Computed values

Calculations on V₂O₅ (I4/mmm, No. 139) (at 5 GPa) with PBE yield a volume of 15.0 Å³ per atom. As measured, V2O5 (Pmmn) at ambient pressure has a volume of 12.91 Å³/atom (diffraction).
Calculations on LiNbO3-type MgSiO₃ (-2.4% uniaxial strain along [1-100]) with revPBE yield a volume of 8.7 Å³ per atom. Experimentally, unstrained MgSiO3 (Pbca) has a volume of 10.43 Å³/atom (diffraction).
Calculations on Sr2ZrRuO6 (C2/m) (+1.5% uniaxial strain along [100]) with revTPSS yield a density of states within about 0.2 eV of the Fermi level of 0.254 states/eV per atom, a spin polarisation near the Fermi level of -99.80 % and a largest spin moment on one atom of 1.399 μB.
With r2SCAN, we obtain for VGeSi (Fdd2) a lattice constant a of 4.639 Å, a lattice constant b of 8.482 Å, a lattice constant c of 8.227 Å, a density of 6.223 g/cm³, a mean distance to the nearest neighbour of 2.500 Å and a shortest distance from Ge to its first shell of neighbours of 2.490 Å.